Calculated properties

Task: estimate the GGA-PBE result for the (112̄0) surface plane of ScLuO₃ [P3m1, No. 156] (6.9 Å film).
Answer: computed energy band gap 3.0 eV

Q: What does GGA-PBEsol give for the (101̄0) surface plane of wurtzite ZnTe (7.4 Å film)?
A: The computed energy band gap is 1.8 eV.
In experiments on ZnTe (P63mc), the band gap is 2.3 eV (nanostructure, micro-photoluminescence of single nanowires at room temperature).

Q: What does HSE06@PBE give for Li₂O [Fm3̄m, No. 225]?
A: The computed energy band gap is 6.6 eV.
In experiments on Li2O (Fm-3m), the optical gap is 6.6 eV (optical absorption).

Task: estimate the GGA-PBEsol result for the (112̄0) surface plane of YSc₂ [R3̄m, No. 166] (5.0 Å film).
Answer: computed energy band gap 0.0 eV

Task: estimate the HSE result for Sc2O3 [R-3c].
Answer: computed energy band gap 6.1 eV
Experiment gives Sc2O3 (Ia-3) a band gap of 5.7 eV.

Task: estimate the GGA-PBEsol result for the (110) surface of YPtSb [F-43m] (6.9 Å film).
Answer: computed energy band gap 0.0 eV
As measured, bulk YPtSb (F-43m) has a band gap of 0.16 eV (high-temperature resistivity).

Q: What does r2SCAN+rVV10 give for SnSiO4 [C2]?
A: The computed energy band gap is 3.2 eV.

Q: What does LDA give for the (11-20) surface of PbSiC2 [P3m1] (5.1 Å film)?
A: The computed energy band gap is 0.3 eV.